Computed values

We ran AM05 on the neutral H interstitial (H_i) in Nb2CuAl (Pmmm) (32-atom supercell, elemental reference states) (remark: doubtful: it includes the strain energy of another functional's geometry) and found that its ΔEf is -0.56 eV.

We ran r2SCAN on Na2Zn2O3 (P43212) and found that its lattice parameter a is 6.162 Å and its lattice parameter c is 9.359 Å.

When a (100) slab of In2BAs3 (Imm2) (slab thickness = 9.8 Å) is calculated with RPBE, the valence band maximum below the vacuum level is 4.70 eV.

We ran PET-MAD-S 1.6 (machine-learned potential) on Ag3Zn (Pm-3m) and found that its average volume per atom is 16.5 Å³ per atom.

We ran PBEsol on Zr substituting for Ti (ZrTi) in TiNbCN (R3m) (1/7 substitution) and found that its density of electronic states g(E) within roughly 0.4 eV on either side of the Fermi level is 0.334 states/eV per atom.

We ran r2SCAN on In2GaAl3N6 (Cm) and found that its calculated maximum gap around the Fermi energy is 2.045 eV and its calculated energy gap between occupied and unoccupied states is 2.045 eV.

When Bi2Se2IBr (Pmn21) is calculated with rev-vdW-DF2, the CBM effective mass is 0.29 m₀.

When a (110) slab of Mo2Pt3Pd (Pmm2) (slab thickness = 6.7 Å) is calculated with PBEsol, the surface formation energy is 2.31 J m-2.

When ZnAg (C2/m) is calculated with PET-MAD-S 1.6 (machine-learned potential), the E_f is -0.05 eV per atom. As measured, ZnAg (Pm-3m) has a formation enthalpy of -13 kJ/mol.

We ran revPBE on a (10-10) slab of β-Nb2N (P-31m) (slab thickness = 9.1 Å) (remark: doubtful: it includes the strain energy of another functional's geometry) and found that its surface formation energy is 2.62 J m-2.

We ran PBE+D3(BJ) on a freestanding sheet of WMo2S6 (Cm) (2 monolayers) and found that its cleaving energy is 0.56 J m-2.

When Ga2Al2PNSb2 (P2) is calculated with PBEsol, the B0 is 73 GPa.

We ran PBE+D3(BJ) on InGaO2 (P3m1) and found that its lattice parameter a is 3.201 Å, its lattice parameter c is 7.255 Å, its density ρ is 5.584 g/cm^3, its mean distance to the closest neighbouring atom is 1.983 Å and its average interlayer distance d is 7.255 Å.

When Hf2Mo2C3 (R3m) is calculated with PBE, the lattice parameter a is 3.217 Å and the lattice parameter c is 29.93 Å.

When neutral interstitial S (S_i) in Sc2O2S (P63/mmc) (simulation box of 30 atoms) is calculated with B3LYP, the calculated maximum gap around the Fermi energy is 2.187 eV and the calculated energy gap between occupied and unoccupied states is 2.187 eV.

We ran PET-OMat-S (machine-learned potential) on YIrCoSi2 (I-4m2) and found that its lowest ω_opt(Γ) (< 0 if imaginary) is 138.9 cm^-1.

When a freestanding sheet of 3R-TaSe2 (R3m) (number of layers: 1) is calculated with LDA, the work function φ is 5.46 eV. In the lab, TaSe2 (P63/mmc) shows a work function of 5.5 eV (film, 4 layers, in-situ ultraviolet photoemission).

When a (100) slab of HfZrO4 (I-4m2) (slab thickness = 8.0 Å) is calculated with HSE06@PBE, the calculated energy gap is 5.86 eV.

When the (110) surface of SnSiGe2 (I-42d) (6.3 Å film, hydrogen-capped) is calculated with LDA (remark: doubtful: it includes the strain energy of another functional's geometry), the surface energy γ relative to the bulk crystal and gas-phase H2 is 0.185 J m-2.

When the (11-20) surface of PbZnS2 (R3m) (7.8 Å film) is calculated with r2SCAN, the calculated direct gap Eg,dir is 2.256 eV.

When PtAlGa (F-43m) is calculated with MACE-MPA-0 (machine-learned potential), the average volume per atom is 17.7 Å³ per atom.

We ran PBE on a (101) slab of Ir2ZnB2 (I4/mmm) (slab thickness = 8.7 Å) and found that its mean distance to the closest neighbouring atom is 2.198 Å, its z_max − z_min of the slab's atomic positions is 7.982 Å and its smallest interatomic separation is 2.045 Å.

When Cd substituting for In (CdIn) in InGaAl2O6 (R3) (1/4 substitution) is calculated with PBE, the lattice parameter a is 5.074 Å, the lattice parameter c is 13.51 Å, the ⟨dNN⟩ (dopant site, 6-fold coordination) is 2.282 Å and the per-atom volume change ΔV/V0 is 0.355 %.

When wurtzite AlSb (P63mc) is calculated with LDA, the calculated energy gap is 0.94 eV. Experiment gives AlSb (sphalerite, F-43m) a band gap of 1.6 eV (298 K).